compound  space group  case  functional  volume [Å3/atom]  experiment
PbCd₅Se₆  C2/m  -  SCAN+rVV10  23.6  -
SrMnRhAs2  F222  -  GGA-PBEsol  19.0  -
Ag₃VS₃Se  R3m  -  GGA-PBEsol  25.7  -
KRbSrCd2S4  Cm  -  r2SCAN meta-GGA  28.4  -
Nb2PtAl3  Cmmm  -  TM  15.7  -
Zn₄AlGa₃O₁₀  Fmm2  -  r2SCAN+rVV10  10.4  -
Mg₂HfGe₃O₁₀  Cm  -  GGA-PBEsol  11.4  -
layered LiCoO₂  -  -  r2SCAN+rVV10  7.9  volume 8.04 Å³/atom (298 K, diffraction)
TiNiPd₂  P4/mmm  at 9 GPa  EAM (force field)  14.0  -
Al₅Sb₃As₂  Cm  under biaxial strain of +0.75% in the (001) plane  GGA-PBEsol  26.7  -
CsRbK₂O₄  C2  -  r2SCAN meta-GGA  21.6  -
Fr3HF2  P-3m1  -  PET-MAD-S 1.6 (machine-learned potential)  30.5  -
antiperovskite Sr₃SnO  Pm-3m  -  DFT-LDA  25.5  -
HfZr2C3  P3m1  -  r2SCAN meta-GGA  16.3  -
Ga2Al3PSb4  R3m  -  SevenNet-0 (machine-learned potential)  28.0  -
YScV₂O₈  I-4  -  GGA-PBEsol  10.9  -
Ag₂InGaTe₄  I-42m  -  GGA-PBEsol  31.4  -
Ba₂PtSi  R3m  -  PET-OMAD-S (machine-learned potential)  36.5  -
ZrTaRh₂  P4/mmm  -  optB88-vdW  16.9  -
Rh2In2Sn  P-3m1  +1.5% biaxial strain in the (0001) plane  HSE06 hybrid DFT  19.4  -
Cs₂KRhCl₆  Fm-3m  -  PET-MAD-S 1.6 (machine-learned potential)  30.1  -
HfSn2O6  P-31m  -  PET-MAD-S 1.6+D3(BJ) (machine-learned potential)  12.0  -
AuSn₂  Pnnm  -  AM05  24.6  AuSn2 (Pbca): volume 23.88 Å³/atom (diffraction)
In₅N₄P  R3m  -  SevenNet-l3i5 (machine-learned potential)  17.8  -
rhombohedral BaBiO₃  -  under biaxial strain of +2.25% in the (11-20) plane  r2SCAN meta-GGA  16.9  unstrained BaBiO3 (R-3): volume 16.58 Å³/atom (diffraction)
MgSc₂Sn  P4/mmm  -  r2SCAN meta-GGA  22.2  -
NaO₂Cl  C2/c  -  GGA-PBEsol  15.0  -
Sc₃NiAl₅  P-62m  -  GGA-PBEsol  17.3  -
BaIn₂PbO₆  R-3  -  HISS  17.1  -
KBiSe₂  R3m  at 3 GPa  r2SCAN meta-GGA  28.7  KBiSe2 (R-3m) at ambient pressure: volume 30.22 Å³/atom (298 K, diffraction)
MgZn₃S₄  P-43m  -  SCAN  20.1  -
KAu  Fm-3m  -  DFT-LDA  32.5  -